Calculated properties

Hf2S3Se [P-3m1], ultrathin sheet, layer count 1; r2SCAN+D3(BJ); cleavage energy: 0.32 J/m²
cubic SrRuO3 [Pm-3m]; HSE06; mean density of states in a window of roughly ±0.4 eV centred on E_F: 0.175 states/eV per atom; spin polarisation of the electronic states near the Fermi level: -92.97 %; G_H: 97.67 GPa; VRH-averaged elastic modulus E: 252.2 GPa; elastic stiffness coefficient c11: 377.2 GPa; elastic stiffness coefficient c12: 113.6 GPa [experiment: SrRuO3 (Pnma): shear modulus 60.1 GPa (sound velocities), Young's modulus 161 GPa (sound velocities)]
Ge4C [R-3m]; vdW-DF2 (remark: doubtful: it includes the strain energy of another functional's geometry); ΔE_f: 0.56 eV per atom
GaAl5 [P-3m1], (10-10) surface, slab thickness = 4.9 Å; r2SCAN; γ_surf: 0.94 J/m²
KClF2 [R-3m], (11-20) surface, slab thickness = 10.8 Å; HSEsol; conduction band minimum below the vacuum level: 2.27 eV
Ti2Nb5Mo [I4/mmm], (100) surface, slab thickness = 9.1 Å; SOGGA; mean density of states in a window of roughly ±0.2 eV centred on E_F: 1.459 states/eV per atom
Zr6MnIn2 [P-62m], neutral Zr self-interstitial, 27-site supercell, all Δμ = 0 relative to the elemental phases; LDA (remark: doubtful: it includes the strain energy of another functional's geometry); formation energy: 1.99 eV
CrRuIrGa [F-43m], (110) surface, slab thickness = 4.2 Å; PBEsol (remark: not the ground state; doubtful); mean density of states in a window of roughly ±0.2 eV centred on E_F: 0.994 states/eV per atom
Y5Ge3 [P63/mcm], Al substituting for Ge, 1 in every 12 substituted; r2SCAN; mean density of states in a window of roughly ±0.4 eV centred on E_F: 0.537 states/eV per atom
SnGe3S2Se2 [Cm]; evGW0@r2SCAN; computed maximum gap around the Fermi energy: 1.269 eV; computed highest occupied to lowest unoccupied eigenvalue gap: 1.269 eV
La2PdNiSb2 [P-6m2]; r2SCAN; ΔE_f: -1.11 eV per atom
Ca4MgTeS4 [Immm]; SevenNet-0 (machine-learned potential); Θ_D (elastic): 324.8 K
hcp Ag [P63/mmc]; EAM (force field); average volume per atom: 17.0 Å³/atom [experiment: volume 17.81 Å³/atom (diffraction)]
Ti4VGe3 [I4/mcm], (101) surface, slab thickness = 4.4 Å; PBEsol; mean density of states in a window of roughly ±0.2 eV centred on E_F: 1.224 states/eV per atom
Ta [Im-3m], (311) surface, 6.4 Å film; HSE06; computed bandgap energy: 0.00 eV [experiment: bulk Ta (Im-3m): band gap 0 eV (a metal, no gap)]
SrCa3Ge2 [Pmc21]; HSE12s; electron effective mass: 0.23 m_0
SrCoNi2 [R-3m]; mBEEF; computed bandgap energy: 0.00 eV
LaNiCuGa [R3m], (11-20) surface, slab thickness = 10.5 Å; r2SCAN; mean density of states in a window of roughly ±0.2 eV centred on E_F: 0.764 states/eV per atom
Co2Pt [I4/mmm], (110) surface, slab thickness = 3.7 Å; BEEF-vdW (remark: doubtful: it includes the strain energy of another functional's geometry); γ_surf: 2.13 J/m²
Mn2Zn5, (001) film, about 10 Å thick ({11-23} on the underlying hexagonal axes), with Ni for the outermost Mn; PBEsol; work function: 4.28 eV
Y2Rh3Cu [R-3m], Ag substituting for Cu, 1 in every 4 substituted; HISS; mean density of states in a window of roughly ±0.4 eV centred on E_F: 0.545 states/eV per atom
VMo2 [C2/m], (001) surface, slab thickness = 8.7 Å; r2SCAN; work function: 4.58 eV
cubic BaFeO3 [Pm-3m], Cs substituting for Ba, 1 in 8; optB88-vdW; total spin moment m_s of the cell: 28.32 μ_B; highest spin magnetic moment among all atomic sites: 2.813 μ_B
Hf2Ni3Cu4 [C2/m], (001) surface, 12.0 Å film; SG4; mean density of states in a window of roughly ±0.2 eV centred on E_F: 0.522 states/eV per atom
WRu3Si2 [P4/mmm], Ge substituting for Si, with 25% germanium; LDA; mean density of states in a window of roughly ±0.4 eV centred on E_F: 0.446 states/eV per atom
Zn2SeTe [Cm], (010) surface, slab thickness = 4.1 Å; HSE06; mean nearest-neighbour distance: 2.440 Å; vertical distance between the film's topmost and bottommost nuclei: 2.905 Å; closest atom–atom distance: 2.383 Å
NaMnSi2O6 [C2/c], neutral Na vacancy, 40-atom cell; HSE06; computed maximum gap around the Fermi energy: 2.137 eV; computed highest occupied to lowest unoccupied eigenvalue gap: 2.137 eV; total spin moment m_s of the cell: 15 μ_B; highest spin magnetic moment among all atomic sites: 3.495 μ_B
CdO [R3m]; CAM-B3LYP; computed maximum gap around the Fermi energy: 3.957 eV; computed highest occupied to lowest unoccupied eigenvalue gap: 3.957 eV [experiment: CdO (phase not stated): optical gap 2.1 eV (table mostly from optical gaps)]
ZnSnSb2 [I-42d]; PET-MAD-S 1.6 (machine-learned potential); G_H: 24.22 GPa; VRH-averaged elastic modulus E: 61.51 GPa; elastic stiffness coefficient c11: 65.89 GPa; elastic stiffness coefficient c12: 32.77 GPa; elastic stiffness coefficient c13: 34.29 GPa; elastic stiffness coefficient c33: 66.28 GPa
Pb7S5Se2 [C2/m], Sn substituting for Pb (site 1 of 4), 1 in every 21 substituted; MACE-MPA-0 (machine-learned potential); substitutional energy: 0.32 eV
Li2SiO3 [Cmc21], neutral antisite Li on the Si sublattice, 36-site supercell, all Δμ = 0 relative to the elemental phases; PBEsol; formation energy: 10.18 eV
Na3CuHg2Ge2S8 [C2]; r2SCAN; electron effective mass: 0.19 m_0